Simulation summary

With DFT (r2SCAN), we obtain for Ti$_{2}$As [#139] a shear modulus of 66.2 GPa, a Young's modulus of 172 GPa, a Poisson ratio of 0.30, a density of 5.94 g/cm³, a hydrostatic bulk modulus of 143 GPa and a universal anisotropy index of 0.63. With DFT (r2SCAN), we obtain for HfPtGa$_{2}$ [#63] a shear modulus of 63.1 GPa, a Young's modulus of 167 GPa, a Poisson ratio of 0.33, a density of 12.9 g/cm³, a hydrostatic bulk modulus of 160 GPa and a universal anisotropy index of 0.64. With DFT (r2SCAN), we obtain for TiVCo [#63] a shear modulus of 78.7 GPa, a Young's modulus of 204 GPa, a Poisson ratio of 0.30, a density of 6.56 g/cm³, a hydrostatic bulk modulus of 170 GPa and a universal anisotropy index of 0.08. Measurements on KBrO3 (R3m) find a density of 3.27 g/cm³ (hexagonal, 298 K) and a bulk modulus of 18.8 GPa (powder, high-pressure X-ray diffraction). Calculations on potassium bromate [#160] with DFT (r2SCAN) yield a shear modulus of 14.7 GPa, a Young's modulus of 36.2 GPa, a Poisson ratio of 0.23, a density of 3.28 g/cm³, a hydrostatic bulk modulus of 21.0 GPa and a universal anisotropy index of 0.89. Calculations on ordered Hf$_{1.5}$Zr$_{0.5}$CS [#156] with DFT (r2SCAN) yield a shear modulus of 129 GPa, a Young's modulus of 313 GPa, a Poisson ratio of 0.21, a density of 9.88 g/cm³, a hydrostatic bulk modulus of 180 GPa and a universal anisotropy index of 0.07. Calculations on Y$_{5}$TaN$_{6}$ [#12] with DFT (r2SCAN) yield a shear modulus of 142 GPa, a Young's modulus of 343 GPa, a Poisson ratio of 0.20, a density of 7.20 g/cm³, a hydrostatic bulk modulus of 194 GPa and a universal anisotropy index of 0.02. Calculations on Mn$_{2}$Si$_{4}$O$_{11}$ [#2] with r2SCAN+U yield a shear modulus of 51.5 GPa, a Young's modulus of 129 GPa, a Poisson ratio of 0.25, a density of 3.37 g/cm³, a hydrostatic bulk modulus of 80.5 GPa and a universal anisotropy index of 1.2. Calculations on alpha-lithium uranyl phosphate with DFT (r2SCAN) yield a shear modulus of 24.6 GPa, a Young's modulus of 63.1 GPa, a Poisson ratio of 0.28, a density of 5.22 g/cm³, a hydrostatic bulk modulus of 39.3 GPa and a universal anisotropy index of 2.1.